Benchmark for sulvanite Cu3TaS4

Band gap. Calculations give 1.89 eV with PBEsol, 2.92 eV with HSEsol, 3.72 eV with PBE0, 2.78 eV with r2SCANh, 2.23 eV with MVS, 2.93 eV with HSE06, 1.93 eV with rev-vdW-DF2, 3.73 eV with PBEsol0, 2.06 eV with r2SCAN+rVV10, 1.91 eV with PBE, 2.09 eV with r2SCAN, 3.20 eV with DD-r2SCANH with spin-orbit coupling, 2.75 eV with GW (G₀W₀@PBEsol) and 2.74 eV with GW (G₀W₀@PBE). Experiment gives 2.75 eV (powder, optical measurement), 2.7 eV (optical gap, at an unstated temperature, by optical absorption) and 2.83 eV (powder, optical spectroscopy).

Lattice constant a. Calculations give 5.495 Å with r2SCAN, 5.555 Å with PBE and 5.436 Å with PBEsol. In the lab it is 5.514 Å (powder).